Computed values

compound	space group	case	measured	theory	remark	result
SrMg3Se4	Pm-3m	-	-	rev-vdW-DF2	-	formation energy per atom -1.33 eV/atom
zircon-type lutetium vanadate	-	-	band gap 3.87 eV (luminescence excitation spectra)	HSE06	-	calculated minimum direct band gap 4.479 eV
trigonal Al3PAs2	P3m1, #156	Ge_P defect, in-plane biaxial strain of +1.2%, (0001) orientation (pseudocubic {111}), 1-in-4 substitution	-	LDA	doubtful	net spin magnetization integrated over the cell 0.165 μ_B; largest atomic spin magnetic moment 0.020 μ_B
monoclinic Zn3Ga2AlIn3O12	Cm, #8	-	-	PBE	-	density 5.930 g/cm³; mean nearest-neighbour (NN) spacing 1.987 Å; a 5.783 Å; lattice parameter b 10.02 Å; lattice parameter c 8.904 Å; angle β between the conventional lattice vectors a and c 102.5 °
InF3	R-3c	Ga substituting for In, 1 in 8	-	SevenNet-0 (machine-learned potential)	-	energy of substitution -0.27 eV
WSSe	P3m1	neutral S interstitial, 36-atom cell, from the pure elements	-	rev-vdW-DF2	-	ΔE_f 1.24 eV
cubic plumbous fluoride	-	Si_Pb defect, 1 of 8 replaced	-	MACE-MPA-0 (machine-learned potential)	-	energy of substitution 1.02 eV
B12Ge2C	Cm	-	-	PBEsol	-	average volume per atom 9.4 Å³ per atom
rhombohedral HgCdSSe (11-20)	R3m, #160	8.5-Å-thick slab	-	PBEsol	-	mean nearest-neighbour (NN) spacing 2.516 Å; slab thickness between the outermost nuclei 7.081 Å; minimum atomic pair distance r_min 2.466 Å
PbGeSi14	P-42m	Al substituting for Si (site 5 of 5), 1 in 28	-	PET-OMat-S (machine-learned potential)	-	energy of substitution 0.34 eV
tetragonal ordered Si0.5Ge0.5C	P4/mmm, #123	-	-	MACE-MPA-0 (machine-learned potential)	-	formation energy per atom 0.90 eV/atom
orthorhombic ZnGeN2	Pna21	(100) surface, 8.3 Å film	-	PBE	-	conduction band minimum below the vacuum level 4.41 eV
orthorhombic ordered Hf0.75Zr0.25O2	Amm2, #38	V_O^{×} defect (site 3 of 6), 24-atom host supercell, chemical potentials taken from the elemental phases	-	SevenNet-l3i5 (machine-learned potential)	-	ΔE_f 6.21 eV
galena (PbS)	Fm-3m	(001) surface, 12.1 Å film	-	PBE	-	mean nearest-neighbour (NN) spacing 2.745 Å; slab thickness between the outermost nuclei 8.946 Å; minimum atomic pair distance r_min 2.739 Å
trigonal Cd2Zn2Se3Te	P3m1, #156	-	-	LDA (VWN)	-	calculated largest energy gap near the Fermi level 0.318 eV; calculated energy gap between occupied and unoccupied states 0.318 eV
rhombohedral ordered InSe0.5S0.5	R3m, #160	free-standing 2D crystal, 3 ML	-	HSE06@PBE	-	calculated electronic band gap 1.48 eV
monoclinic NiPdGe2 (010)	P21/m, #11	7.0-Å-thick slab	-	PBEsol	-	density of states within about 0.2 eV of the Fermi energy 0.476 states/eV per atom
rhombohedral CrAgSeTe	R3m, #160	-	-	LDA	-	single-crystal elastic constant C44 22.58 GPa; largest atomic spin magnetic moment 2.680 μ_B
HfO2	Pbca	(001) surface, 15.3 Å film	bulk HfO2 (monoclinic, P21/c): smallest direct gap 5.61 eV (powder, 300 K, diffuse reflectance)	rSCAN	-	calculated minimum direct band gap 4.143 eV
tetragonal NbSiAs	P4/nmm, #129	In_Si defect, 1 of 8 replaced	-	PBE	-	energy of substitution 2.06 eV
Hf2Sn2S3Se5	Pm	-	-	PBE+D3(BJ)	-	average volume per atom 24.2 Å³ per atom
titanium(III) nitride (110)	-	5.9-Å-thick slab	bulk TiN (rock-salt (B1), Fm-3m): band gap 0 eV (a metal, no gap)	WC	-	calculated electronic band gap 0.00 eV
trigonal InScYN3	P3m1, #156	H_i^{×} defect, 24-atom host supercell, chemical potentials taken from the elemental phases	-	LDA	doubtful: it includes the strain energy of another functional's geometry	ΔE_f 0.66 eV
rhombohedral GaAlBiYO6	R3, #146	-	-	PBE	-	calculated electronic band gap 2.96 eV